Calculated properties

GFN1-xTB (tight binding) run on rock-salt TiN in Fm-3m, +3% biaxial strain in the (001) plane, other dimensions held (remark: without LO-TO splitting) finished: ω_max(Γ) = 275 cm^-1
SevenNet-0 (machine-learned potential) run on Ca2SbF in P4/mmm (remark: without LO-TO splitting) finished: ω_max(Γ) = 186 cm^-1
DFT-r2SCAN run on alpha-AlH3, pressurized to 1.5 GPa (remark: without LO-TO splitting) finished: ω_max(Γ) = 2083 cm^-1
PET-MAD-S 1.6 (machine-learned potential) run on Sc3TiN4 in Pm-3m (remark: without LO-TO splitting) finished: ω_max(Γ) = 546 cm^-1
DFT-PBEsol run on Li2SnN2 in P-3m1, ε_[0001] = +1.5%, uniaxial (remark: without LO-TO splitting) finished: ω_max(Γ) = 572 cm^-1
DFT-PBEsol run on ordered Ge0.5Si0.5O2 in Cmmm, ε_[100] = -1.2%, uniaxial (remark: without LO-TO splitting) finished: ω_max(Γ) = 884 cm^-1
DFT-PBEsol run on Mg2Cd2SeTe3 in C2 (remark: without LO-TO splitting) finished: ω_max(Γ) = 272 cm^-1
PET-OMAD-S (machine-learned potential) run on NaTlSb2Se4 in C2/m (remark: without LO-TO splitting) finished: ω_max(Γ) = 180 cm^-1
GFN1-xTB (tight binding) run on GaN, pressurized to 10 GPa (remark: without LO-TO splitting) finished: ω_max(Γ) = 525 cm^-1; vs measured: GaN (P63mc) at ambient pressure: highest zone-centre phonon = 692 cm⁻¹ (300 K, inelastic x-ray scattering)
DFT-PBEsol run on TiSi in Cmmm, -1% biaxial strain in the (010) plane (remark: without LO-TO splitting) finished: ω_max(Γ) = 376 cm^-1
PET-OMat-S (machine-learned potential) run on ordered In0.75Al0.25As0.75Sb0.25 in R3m (remark: without LO-TO splitting) finished: ω_max(Γ) = 300 cm^-1
DFT-PBEsol run on cubic InN (remark: without LO-TO splitting) finished: ω_max(Γ) = 451 cm^-1; vs measured: InN (F-43m): highest zone-centre phonon = 457 cm⁻¹ (film, Raman scattering)
rev-vdW-DF2 run on BN in P-6m2, shear strain of +0.75% between the [1-100] and [0001] directions (remark: doubtful: differences from other cells or methods may come from unequal k-meshes, smearings or other settings; without LO-TO splitting) finished: ω_max(Γ) = 1345 cm^-1; vs measured: unstrained BN (hexagonal, AA' stacking, P63/mmc): highest zone-centre phonon = 1367 cm⁻¹ (infrared spectroscopy)
CHGNet 0.3.0 (machine-learned potential) run on TaSnS4, sheet (remark: without LO-TO splitting) finished: ω_max(Γ) = 288 cm^-1
DFT-PBE run on Ga5Sb4Bi in I-4m2 (remark: without LO-TO splitting) finished: ω_max(Γ) = 211 cm^-1
CHGNet 0.3.0 (machine-learned potential) run on Bi2RuVO6 in P4/mmm (remark: without LO-TO splitting) finished: ω_max(Γ) = 707 cm^-1
MACE-MPA-0 (machine-learned potential) run on ordered Sn0.25Ge0.5Si0.25O2 in Imm2 (remark: without LO-TO splitting) finished: ω_max(Γ) = 833 cm^-1
PBE+D3(BJ) run on LiInO2 in P4/nmm (remark: without LO-TO splitting) finished: ω_max(Γ) = 701 cm^-1
PBE+D3(BJ) run on 1T-PtSe2, ε = +2% along [0001], all other strain components zero (remark: without LO-TO splitting) finished: ω_max(Γ) = 216 cm^-1
vdW-DF-C09 run on WO3 in Pm-3m, -2% uniaxial strain along [110] (remark: without LO-TO splitting) finished: ω_max(Γ) = 629 cm^-1
PET-MAD-S 1.6 (machine-learned potential) run on ordered In0.6Ga0.4N in C2/m (remark: without LO-TO splitting) finished: ω_max(Γ) = 598 cm^-1
MACE-MPA-0 (machine-learned potential) run on AlB2-type HfB2 in P6/mmm, +0.8% uniaxial strain along [0001] (remark: without LO-TO splitting) finished: ω_max(Γ) = 724 cm^-1
DFT-PBEsol run on ordered Ge0.375Si0.625 in Cm, ε = +1.5% along [100], all other strain components zero (remark: without LO-TO splitting) finished: ω_max(Γ) = 481 cm^-1
PET-OMat-S (machine-learned potential) run on InAl4PN6 in P3m1 (remark: without LO-TO splitting) finished: ω_max(Γ) = 783 cm^-1
DFT-PBEsol run on alpha-BiFeO3 (remark: without LO-TO splitting) finished: ω_max(Γ) = 562 cm^-1; vs measured: highest zone-centre phonon = 525 cm⁻¹ (rhombohedral R3c, bulk sample, E mode, Raman spectroscopy)
SevenNet-0+D3(BJ) (machine-learned potential) run on ordered Mg0.5Zn0.5HfO3 in R3 (remark: without LO-TO splitting) finished: ω_max(Γ) = 647 cm^-1
SevenNet-0+D3(BJ) (machine-learned potential) run on Si4N4SO in Cm (remark: without LO-TO splitting) finished: ω_max(Γ) = 1006 cm^-1
rigid-ion Morse (force field) run on rutile SnO2 in P42/mnm, biaxial ε_∥ = +2.4%, (110) plane (remark: without LO-TO splitting) finished: ω_max(Γ) = 824 cm^-1; vs measured: unstrained SnO2 (P42/mnm): highest zone-centre phonon = 781 cm⁻¹ (Raman)
DFT-PBEsol run on B2 CoFe (remark: without LO-TO splitting) finished: ω_max(Γ) = 254 cm^-1
SevenNet-0 (machine-learned potential) run on Ga2AsBi in P-4m2, biaxial ε_∥ = -1.5%, (110) plane (remark: without LO-TO splitting) finished: ω_max(Γ) = 195 cm^-1
optB88-vdW run on ordered Ta0.5Nb0.5N in P-6m2 (remark: without LO-TO splitting) finished: ω_max(Γ) = 604 cm^-1
SevenNet-l3i5 (machine-learned potential) run on TiMoN2 in P63/mmc, pressurized to 8 GPa (remark: without LO-TO splitting) finished: ω_max(Γ) = 605 cm^-1